{"formula": "Nb", "sg": "Fd-3m, no. 227", "xc": "GW (G0W0 from PBEsol)", "density of states within about 0.2 eV of the Fermi level [states/eV per atom]": 0.889}
{"formula": "Ga2In4As3Sb3", "sg": "P3m1, no. 156", "xc": "r²SCAN", "density [g/cm³]": 5.484, "mean distance to the nearest neighbour [Å]": 2.652, "lattice constant a [Å]": 4.387, "lattice constant c [Å]": 21.59, "mean distance from the In site to its 4 nearest neighbours [Å]": 2.739}
{"formula": "CsCl-type CoSi", "case": "-4.5% biaxial strain in the (001) plane, other dimensions held", "xc": "r2SCAN-L", "density of states within about 0.2 eV of the Fermi level [states/eV per atom]": 0.494, "mean Fermi velocity [10⁵ m/s]": 3.543, "spin polarisation near the Fermi level [%]": -42.46, "largest spin moment on one atom [μB]": 0.576, "energy relative to the unstrained cell [meV/atom]": 63.55, "mean in-plane stress, positive in tension [GPa]": -22.96}
{"formula": "Na2AgTlF6", "sg": "R3, no. 146", "case": "-3% biaxial strain in the (11-20) plane", "xc": "PET-MAD-S 1.6 (machine-learned potential)", "energy relative to the unstrained cell [meV/atom]": 4.222, "mean in-plane stress, positive in tension [GPa]": -1.566}
{"formula": "MnFe4Co15", "sg": "P4/mmm, no. 123", "xc": "PBEsol+DMFT", "calculated band gap [eV]": 0.00}
{"formula": "B5H9", "sg": "I4mm, no. 107", "xc": "rev-vdW-DF2", "remark": "doubtful", "volume [Å³ per atom]": 9.0, "experimental value": "volume = 9.85 Å³/atom (diffraction)"}
{"formula": "Ga5Al3Te3Se5", "sg": "P3m1, no. 156", "case": "+3.6% shear strain between [11-20] and [1-100]", "xc": "rev-vdW-DF2", "calculated band gap [eV]": 0.27}
{"formula": "C2H8BrNOGe", "sg": "P-1", "case": "at 4.5 GPa", "xc": "PET-OMat-S+D3(BJ) (machine-learned potential)", "volume [Å³ per atom]": 9.0}
{"formula": "CaLa3Pt2Si2", "sg": "Cm", "xc": "r²SCAN", "volume [Å³ per atom]": 25.5}
{"formula": "Mg3Y2Co2", "sg": "Cmmm, no. 65", "case": "+3.6% shear strain between [100] and [010]", "xc": "r²SCAN", "density of states within about 0.2 eV of the Fermi level [states/eV per atom]": 0.664, "energy relative to the unstrained cell [meV/atom]": 2.568, "shear stress [GPa]": 1.056}
{"formula": "Rb2RuI6", "sg": "Fm-3m", "xc": "MS2", "net magnetic moment [μB per atom]": 0.22}
{"formula": "Hf5TaNbC3", "sg": "P3m1, no. 156", "xc": "PBEsol", "density of states within about 0.2 eV of the Fermi level [states/eV per atom]": 0.578}
{"formula": "WAlCu", "sg": "I4mm, no. 107", "xc": "r²SCAN", "volume [Å³ per atom]": 14.0}
{"formula": "C20H8Cl4N2", "sg": "P21/c", "case": "at 2 GPa", "xc": "rVV10", "volume [Å³ per atom]": 10.5, "experimental value": "C20H8Cl4N2 (P21/c) at ambient pressure: volume = 11.88 Å³/atom (150 K, diffraction)"}
{"formula": "HfZrVS6", "sg": "P312, no. 149", "xc": "PET-OMat-S (machine-learned potential)", "remark": "doubtful: it includes the strain energy of another functional's geometry", "formation energy [eV per atom]": -1.26}
{"formula": "Ca2HfSnPN3", "sg": "Pm", "xc": "r²SCAN", "formation energy [eV per atom]": -0.97}
{"formula": "Mg2BiPO6", "sg": "Cmcm, no. 63", "xc": "HSE06", "volume [Å³ per atom]": 12.3, "experimental value": "Mg2BiPO6 (Pnma): volume = 12.25 Å³/atom (diffraction)"}
{"formula": "C4H6N2Se3", "sg": "P21/c", "case": "on the lattice of C4H6N2S3", "xc": "rVV10", "calculated smallest direct gap [eV]": 2.015}
{"formula": "In7PN4Sb2", "sg": "R3m, no. 160", "xc": "r²SCAN", "density of states within about 0.4 eV of the Fermi level [states/eV per atom]": 0.235}
{"formula": "HfZn3Ga3", "sg": "R-3m, no. 166", "case": "-1.5% biaxial strain in the (0001) plane", "xc": "r²SCAN", "lattice constant a [Å]": 5.420, "lattice constant c [Å]": 14.28, "density [g/cm³]": 8.006, "mean distance to the nearest neighbour [Å]": 2.710, "shortest distance from Hf to its first shell of neighbours [Å]": 2.710, "longest distance from Hf to its first shell of neighbours [Å]": 2.848}
{"formula": "MoNi7", "sg": "Fm-3m, no. 225", "case": "-1.5% biaxial strain in the (001) plane", "xc": "r²SCAN", "density [g/cm³]": 9.584, "mean distance to the nearest neighbour [Å]": 2.466, "shortest distance from Mo to its first shell of neighbours [Å]": 2.466, "longest distance from Mo to its first shell of neighbours [Å]": 2.510, "strain normal to the (001) plane [%]": 1.931}
{"formula": "Ru6CoCu", "sg": "Pm-3, no. 200", "xc": "r2SCAN-L", "remark": "doubtful: it includes the strain energy of another functional's geometry", "formation energy [eV per atom]": 0.40}
{"formula": "Si5GeN8", "sg": "Cc, no. 9", "xc": "PBEsol", "remark": "doubtful", "hole mass (harmonic mean over directions) [m_e]": 1.368}
{"formula": "Mg2TiO4", "sg": "Imma, no. 74", "xc": "HSE06", "volume [Å³ per atom]": 10.7}
{"formula": "BeCu2SnSe4", "sg": "C2, no. 5", "xc": "PBEsol", "remark": "doubtful: it relaxed to a cell whose proportions differ from the given one's by over 8%", "volume [Å³ per atom]": 21.2}
{"formula": "Ti3Ru2Cu", "sg": "P4/mmm", "case": "+2.4% uniaxial strain along [001]", "xc": "r²SCAN", "lattice constant a [Å]": 3.047, "lattice constant c [Å]": 9.419, "density [g/cm³]": 7.772, "mean distance to the nearest neighbour [Å]": 2.657, "shortest distance from Ti to its first shell of neighbours [Å]": 2.648, "longest distance from Ti to its first shell of neighbours [Å]": 2.682}
{"formula": "Co3Pt", "sg": "I4/mmm, no. 139", "xc": "MACE-MPA-0 (machine-learned potential)", "shear modulus (Hill average) [GPa]": 114.4, "Young's modulus (Hill average) [GPa]": 292.7, "elastic constant C11 [GPa]": 328.5, "elastic constant C12 [GPa]": 169.4, "elastic constant C13 [GPa]": 164.9, "elastic constant C33 [GPa]": 336.4}
{"formula": "Zr3Rh2PdAlIn2", "sg": "Amm2, no. 38", "case": "+1% biaxial strain in the (001) plane", "xc": "PET-OMAD-S (machine-learned potential)", "energy relative to the unstrained cell [meV/atom]": 1.910, "mean in-plane stress, positive in tension [GPa]": 1.675}
{"formula": "Ga7P2As2Sb3", "sg": "R3m", "xc": "r²SCAN", "formation energy [eV per atom]": -0.31}
{"formula": "FeGa2Al6", "sg": "P-62m", "case": "spins 120° spiral", "xc": "PBEsol", "volume [Å³ per atom]": 15.4}
{"formula": "HgSe", "sg": "Pnma, no. 62", "xc": "DSH", "calculated smallest direct gap [eV]": 2.331, "experimental value": "HgSe (F-43m): band gap = 0.0 eV (zero-gap material)"}
{"formula": "IrNi2Ge4", "sg": "R-3m, no. 166", "xc": "PET-OMat-S (machine-learned potential)", "lowest optical phonon at the zone centre (negative if imaginary) [cm⁻¹]": 66.48}